When Ir$_4$Ru$_5$Nb$_3$ (Pmmm) (on the lattice of Nb3Ru5Co4) is calculated with DFT-PBEsol, the compression modulus is 481 GPa.
When ordered BiInSe$_{1.5}$Te$_{1.5}$ (R3m) is calculated with rev-vdW-DF2 (remark: doubtful: the gap is so narrow that the bands may be inverted), the harmonic average of the effective mass of holes over crystal directions is 0.387 m_e.
We ran rev-vdW-DF2 on 4Hb-TaS2 (P63/mmc) (-1.5% uniaxial strain along [1-100]) and found that its average volume per atom is 18.8 Å^3/atom. Experimentally, unstrained TaS2 (Fmm2) has a volume of 35.06 Å³/atom (diffraction).
We ran r2SCAN-L on Li$_2$CsBr$_3$ (P$\bar{4}$m2) and found that its electron effective mass m* is 0.38 m_e.
We ran PET-OMat-S (machine-learned potential) on Cu$_4$Pt$_5$Mo (P4/mmm) (remark: without LO-TO splitting) and found that its ω$_{max}$(Γ) is 222 1/cm.
When MnIrO4 (P21) is calculated with r2SCAN+D3(BJ) (remark: doubtful), the average volume per atom is 11.2 Å^3/atom.
We ran vdW-DF3-opt2 on Hg$_2$MgS$_2$Se (I4mm) and found that its electronic DOS in a window of about ±0.2 eV centered on the Fermi energy is 0.261 states/eV per atom.
We ran DFT-PBEsol on VZnCu$_2$S$_4$ (I$\bar{4}$2m) (remark: doubtful: it relaxed to a cell whose proportions differ from the given one's by over 8%) and found that its electronic DOS in a window of about ±0.2 eV centered on the Fermi energy is 0.340 states/eV per atom, its electron spin polarization in an energy window around E$_F$ is 99.83 % and its largest atomic spin magnetic moment is 0.924 μB.
We ran DFT-r2SCAN on Pb2HfZrO6 (Fm-3m) (remark: doubtful) and found that its harmonic average of the effective mass of holes over crystal directions is 0.776 m_e.
We ran SevenNet-0 (machine-learned potential) on AuAg2Sn3 (P63/mmc) (remark: without LO-TO splitting) and found that its ω$_{max}$(Γ) is 138 1/cm.
We ran PET-OMat-S (machine-learned potential) on ZnCuAgY (F$\bar{4}$3m) (remark: without LO-TO splitting) and found that its ω$_{max}$(Γ) is 180 1/cm.
We ran DFT-PBEsol on ordered Sr$_5$N$_2$Se$_{0.5}$S$_{1.5}$ (P1) (-3% biaxial strain in the (010) plane) and found that its electron effective mass m* is 0.28 m_e.
We ran DFT-r2SCAN on KIrS2 (P-3m1) and found that its theoretical energy band gap is 1.57 eV.
We ran DFT-r2SCAN on ditantalum boride (Ta$_2$B) (I4/mcm) and found that its electronic DOS in a window of about ±0.2 eV centered on the Fermi energy is 0.422 states/eV per atom.
We ran DFT (LDA) on Au2HgSiS3Se (Cm) (on the lattice of Ag2HgSiS3Se) (remark: doubtful) and found that its electron effective mass m* is 0.30 m_e.
When Sc5Tl3 (P4/mmm) is calculated with DFT-r2SCAN, the electronic DOS in a window of about ±0.2 eV centered on the Fermi energy is 1.152 states/eV per atom.
We ran DFT-PBEsol on NiCoFe$_2$ (P4/mmm) and found that its magnetic moment per atom is 1.78 Bohr magnetons per atom.
We ran DFT-PBEsol on TiHfSb (P$\bar{6}$2m) and found that its formation enthalpy is -0.54 eV/atom.
When ordered Pd$_4$Te$_{0.5}$S$_{0.5}$ (P$\bar{4}$) (+4.5% shear strain between [110] and [001]) is calculated with DFT-PBEsol, the electronic DOS in a window of about ±0.2 eV centered on the Fermi energy is 0.469 states/eV per atom, the strain energy is 4.346 meV/atom and the τ is 1.919 GPa.
We ran GW (G0W0 from r2SCAN) on ordered PbCdS$_{0.5}$Se$_{1.5}$ (Cm) and found that its theoretical energy band gap is 0.99 eV.
We ran PBEsol+SOC on CrTlF$_6$ (R$\bar{3}$) and found that its largest atomic spin magnetic moment is 2.730 μB and its maximum magnitude of the site-projected orbital moment is 0.047 μB.
We ran r2SCAN+rVV10 on Sn$_2$Te (Cmcm) and found that its electronic DOS in a window of about ±0.2 eV centered on the Fermi energy is 0.102 states/eV per atom.
When Co$_4$Rh$_3$Ni (P4mm) (-2.25% uniaxial strain along [110], other dimensions held) is calculated with DFT-PBEsol (remark: doubtful), the strain energy is 7.605 meV/atom.
When ordered Sc$_{0.2}$In$_{0.6}$Al$_{0.2}$N (Imm2) is calculated with DFT-PBEsol, the average volume per atom is 14.1 Å^3/atom.
We ran DFT-r2SCAN on Zr$_5$N$_4$ (R$\bar{3}$m) and found that its unit-cell edge length a is 3.242 Å, its lattice constant c is 39.88 Å, its mass per unit volume is 7.029 g/cm3, its average nearest-neighbor distance is 2.277 Å, its shortest N–neighbor distance in the first coordination shell is 2.253 Å and its maximum first-shell bond length around nitrogen is 2.318 Å.
We ran DFT-r2SCAN on Ti4CoCu8Al3 (P4/mmm) (at 8 GPa) and found that its magnetic moment per atom is 0.31 Bohr magnetons per atom.
When niobium disulphide (NbS$_2$) (R$\bar{3}$m) is calculated with PBEsol+DMFT, the max. long-lived d moment (PM state) is 0.148 μB, the maximum instantaneous local moment of a d shell is 1.675 μB and the quasiparticle mass enhancement is 1.116.
We ran GW (G0W0 from r2SCAN) on rock-salt KBr (Fm-3m) (-1.5% uniaxial strain along [111]) and found that its theoretical minimum direct band gap is 7.338 eV. Experiment gives unstrained KBr (NaCl structure, Fm-3m) a band gap of 7.5 eV (approximate value).
When Pd$_2$Co (Cmcm) (spins up-down-up-down) is calculated with DFT-r2SCAN, the theoretical energy band gap is 0.00 eV.
When Sn$_2$Cu$_2$Y (P4/nmm) is calculated with DFT-r2SCAN, the average volume per atom is 20.2 Å^3/atom.
When C$_3$S$_8$ (P$\bar{1}$) (at 3 GPa) is calculated with HSE06+D3(BJ), the theoretical energy band gap is 1.82 eV.
We ran SOGGA on AuSbAs (P213) (on the lattice of AuBiAs) and found that its theoretical energy band gap is 0.00 eV.